Cd2Sn2C3 in R3m, #160 by SevenNet-l3i5 (machine-learned potential) -> V/N 17.0 Å³/atom
Bi2FeAlO6 in Pmm2, #25, +2% (001) biaxial strain by rev-vdW-DF2 (remark: not the ground state) -> V/N 13.0 Å³/atom
Mo4S7Se in P3m1, #156 by GFN1-xTB (tight binding) (remark: doubtful: it relaxed to a cell whose proportions differ from the given one's by over 8%) -> V/N 18.2 Å³/atom
Mn3Fe3Sn2 in P-6m2, #187, +3% (0001) biaxial strain by MACE-MPA-0 (machine-learned potential) -> V/N 15.0 Å³/atom
HfZr3S8 in I-42m, #121, at 1.5 gigapascals by GGA-PBEsol -> V/N 19.8 Å³/atom
LiCu3 in I4/mmm, #139 by SevenNet-l3i5 (machine-learned potential) -> V/N 11.9 Å³/atom
HfSi2O6 in C2, #5 by PET-OMat-S (machine-learned potential) -> V/N 16.2 Å³/atom
InTe in R3m by LDA -> V/N 33.6 Å³/atom; vs experiment: InTe (Fm-3m): volume = 29.22 Å³/atom (diffraction)
ZnHgSSe in Pmm2 by MACE-MPA-0 (machine-learned potential) -> V/N 25.2 Å³/atom
BaCd4La in F-43m by PET-OMAD-S (machine-learned potential) -> V/N 26.7 Å³/atom
HfZr2NbO8 in R-3m, #166, at 5 gigapascals by GGA-PBEsol -> V/N 10.4 Å³/atom
Al4Se3S in P3m1 by PET-OMAD-S+D3(BJ) (machine-learned potential) -> V/N 22.6 Å³/atom
cubic SrZrO3 in Pm-3m, at 7.5 GPa by GGA-PBEsol -> V/N 13.6 Å³/atom; vs experiment: SrZrO3 (Pnma) at ambient pressure: volume = 13.79 Å³/atom (diffraction)
KAs4O6I in P6/mmm, #191, +0.5% (0001) biaxial strain by PET-OMat-S (machine-learned potential) -> V/N 20.0 Å³/atom; vs experiment: unstrained KAs4O6I (P6/mmm): volume = 18.35 Å³/atom (diffraction)
HgBaBi in P-6m2, #187 by GGA-PBE -> V/N 36.4 Å³/atom
TiVCo2Si2 in Pmn21, #31, -0.75% (001) biaxial strain by r²SCAN -> V/N 12.1 Å³/atom
GeCSe4 in Cc, #9 by GGA-PBE -> V/N 27.4 Å³/atom
CSi2 in P-3m1, #164 by revPBE -> V/N 15.8 Å³/atom
zinc-blende InP in F-43m by PET-OMAD-S (machine-learned potential) -> V/N 25.4 Å³/atom; vs experiment: volume = 25.03 Å³/atom (diffraction)
TiNbO4 in Cmmm by GGA-PBEsol -> V/N 11.0 Å³/atom
Sc4Fe2InAl in Pmmm by GGA-PBE -> V/N 18.1 Å³/atom
wurtzite InSb, under uniaxial strain of -0.75% in the [1-100] direction by r²SCAN -> V/N 35.1 Å³/atom; vs experiment: unstrained InSb (F-43m): volume = 33.98 Å³/atom (diffraction)
NbW in Cmmm, #65 by LDA -> V/N 16.2 Å³/atom
Sr2CuWO6 in I4/m by SevenNet-0 (machine-learned potential) -> V/N 13.0 Å³/atom; vs experiment: volume = 12.32 Å³/atom (diffraction)
YAgOS in I-4m2, at 2 GPa by GGA-PBE -> V/N 17.9 Å³/atom
InB5As2Sb4 in P3m1, #156 by GGA-PBEsol -> V/N 18.4 Å³/atom
CoAgAl2 in P4/mmm, #123, -3% (001) biaxial strain by PET-OMat-S (machine-learned potential) -> V/N 13.9 Å³/atom
ZnCdTe2 in R3m, #160, +1.5% (0001) biaxial strain by GGA-PBE -> V/N 33.5 Å³/atom
MgZnSe2 in P3m1, +2.25% uniaxial strain along [0001] by GGA-PBEsol -> V/N 24.5 Å³/atom
WSiC2 in P3m1, #156, P3m1-ordered, unlike-pair fraction 12% by SevenNet-l3i5 (machine-learned potential) -> V/N 11.6 Å³/atom
MnFeNi2 in P4/mmm, -1% biaxial strain in the (001) plane by GGA-PBEsol -> V/N 10.7 Å³/atom
TiSiN in I41md, #109, +0.8% (001) biaxial strain by GGA-PBE -> V/N 11.5 Å³/atom